RePBr (P-6m2, No. 187) by HSEsol => theoretical bandgap 0.00 eV
ordered In0.2Ga0.8As (I-4, No. 82) by GW (G₀W₀@PBE) => theoretical bandgap 0.96 eV; vs experiment: In0.2Ga0.8As (alloy, F-43m): band gap 1.13 eV (film, 300 K, direct; epitaxial single crystal on (100) GaAs, n = 1e17-1e18 cm-3, electroreflectance)
Ta (tantalum) (Pm-3n, No. 223) by r2SCAN => theoretical bandgap 0.00 eV; vs experiment: Ta (Im-3m): band gap 0 eV (a metal, no gap)
indium gallium oxide (InGaO3) (R-3, No. 148), -1.5% axial strain in the [11-20] direction by PBE => theoretical bandgap 1.48 eV; vs experiment: unstrained InGaO3 (β-Ga2O3 type, C2/m): band gap 3.3 eV (approximate)
lanthanum scandium aluminum oxide (LaScAl2O6) (P4/nbm, No. 125) by PBE => theoretical bandgap 2.76 eV
NaSi2N3 (Cmc2_1, No. 36), -0.8% axial strain in the [010] direction by GW (G₀W₀@PBE) => theoretical bandgap 6.10 eV
H (hydrogen) (P6_3/mmc, No. 194) by LDA => theoretical bandgap 6.11 eV; vs experiment: H2 (solid, P63/mmc): band gap 15.0 eV (solid molecular hydrogen)
Sb2OTe2, two-dimensional (2D) nanosheet, biaxial strain ε_∥ = +1.5% by HSE06@PBE => theoretical bandgap 1.63 eV
Ta3N5 (tantalum(V) nitride) (Imm2, No. 44) by HSE06@PBE => theoretical bandgap 2.55 eV
Pb2ScNbO6 (Amm2) by PBEsol => theoretical bandgap 2.68 eV; vs experiment: Pb2ScNbO6 (alloy, Pm-3m): band gap 3.2 eV (optical absorption edge)
ScIn2GaO6 (R3), -1.2% biaxial strain in the (0001) plane by HSE06 => theoretical bandgap 3.86 eV
ordered Si0.5Ge0.5 (Pmma, No. 51), [010]–[100] shear strain: +5.4% by GW (G₀W₀@PBE) => theoretical bandgap 0.48 eV; vs experiment: Si0.5Ge0.5 (alloy, amorphous): optical gap 1.43 eV (film, hydrogenated a-Si,Ge:H, about 50 at.% Ge, magnetron sputtered, Tauc plot)